{"formula": "PbCaLi2Br6", "sg": "R3, No. 146", "xc": "LC-ωPBE+SOC", "average volume per atom [Å3/atom]": 28}
{"formula": "SiMoO5", "sg": "C2/c, No. 15", "xc": "SCAN+rVV10", "average volume per atom [Å3/atom]": 12}
{"formula": "GaTa4GeC2", "sg": "P-6m2, No. 187", "xc": "r2SCAN+D3(BJ)-ATM+SOC", "average volume per atom [Å3/atom]": 14}
{"formula": "Sr4Ba2Se3Te3", "sg": "C2/m, No. 12", "xc": "r2SCAN+rVV10", "average volume per atom [Å3/atom]": 36}
{"formula": "NiAs-type SnIr", "sg": "P6_3/mmc, No. 194", "case": "P = 3 GPa", "xc": "optB86b-vdW", "average volume per atom [Å3/atom]": 19, "experimental value": "SnIr (P63/mmc) at ambient pressure: volume 19.05 Å³/atom (diffraction)"}
{"formula": "Ga2AlPSb2", "sg": "P3m1", "case": "+1% biaxial strain in the (10-10) plane", "xc": "PET-OMat-S (machine-learned potential)", "average volume per atom [Å3/atom]": 27}
{"formula": "Al2CdSeTe3", "sg": "P1, No. 1", "xc": "MACE-MPA-0 (machine-learned potential)", "average volume per atom [Å3/atom]": 32}
{"formula": "AlGaSc3N5", "sg": "R3m, No. 160", "xc": "PET-OMat-S (machine-learned potential)", "average volume per atom [Å3/atom]": 13}
{"formula": "YLaO2BrI", "sg": "Imm2, No. 44", "xc": "rVV10", "average volume per atom [Å3/atom]": 24}
{"formula": "lutetium orthoniobate", "sg": "I4_1/amd, No. 141", "case": "P = 6 GPa", "xc": "PBEsol", "average volume per atom [Å3/atom]": 13}
{"formula": "TiNiCuAl", "sg": "F-43m", "case": "-0.5% biaxial strain in the (001) plane", "xc": "HSE12s", "average volume per atom [Å3/atom]": 13}
{"formula": "Ti3ZrC2", "sg": "Pm, No. 6", "xc": "LDA", "average volume per atom [Å3/atom]": 14}